Computed values

CsCr2S2 (I4/mmm) was studied in PBE, where its total magnetic moment per atom equals 0.0 Bohr magnetons per atom.

Within r2SCAN+rVV10, MgSeO3·H2O (Pmn21) is found to have a total magnetic moment per atom of 0.0 Bohr magnetons per atom.

Within r2SCAN, PrMg2PdSb (I4/mmm) (remark: 4f moments left out) is found to have a total magnetic moment per atom of 0.0 Bohr magnetons per atom.

Within r2SCAN+rVV10, EuSiF6 (R-3m) (remark: the magnetic order is undecided) is found to have a total magnetic moment per atom of 0.9 Bohr magnetons per atom.

KMgNiF7 (C2/m) was studied in r2SCAN, where its total magnetic moment per atom equals 0.0 Bohr magnetons per atom.

C15 ZrFe2 (Fd-3m) was studied in r2SCAN, where its total magnetic moment per atom equals 1.2 Bohr magnetons per atom. Experimentally, it has a saturation moment per atom of 1.153 μB (single crystal, 4.2 K, saturation magnetization).

Within r2SCAN, ScMnP (P63mc) is found to have a total magnetic moment per atom of 1.0 Bohr magnetons per atom.

Li2CaTiO4 (I-42m) was studied in r2SCAN, where its total magnetic moment per atom equals 0.0 Bohr magnetons per atom.

ScHfAu (F-43m) was studied in PBE, where its total magnetic moment per atom equals 0.0 Bohr magnetons per atom.

Within PBE, Gd3CSe2F (P63/mmc) is found to have a total magnetic moment per atom of 1.0 Bohr magnetons per atom.

λ-manganese dioxide was studied in B3LYP, where its total magnetic moment per atom equals 0.0 Bohr magnetons per atom.

alpha-lead(II) oxide was studied in r2SCAN+rVV10, where its total magnetic moment per atom equals 0.0 Bohr magnetons per atom.

Within PBE, Li3YSc2Si3 (Amm2) is found to have a total magnetic moment per atom of 0.0 Bohr magnetons per atom.

Within r2SCAN+U, Rb2NiVF6 (Fm-3m) is found to have a total magnetic moment per atom of 0.5 Bohr magnetons per atom.

Within r2SCAN+rVV10, GdPtBi (F-43m) is found to have a total magnetic moment per atom of 0.0 Bohr magnetons per atom. In experiments on GdPtBi (F-43m), the saturation moment per atom is 2.167 μB (single crystal, in a saturating field, 1.4 K, high-field magnetisation).

Within PBE, GaPO4 (gallium phosphate) (I41/amd) is found to have a total magnetic moment per atom of 0.0 Bohr magnetons per atom.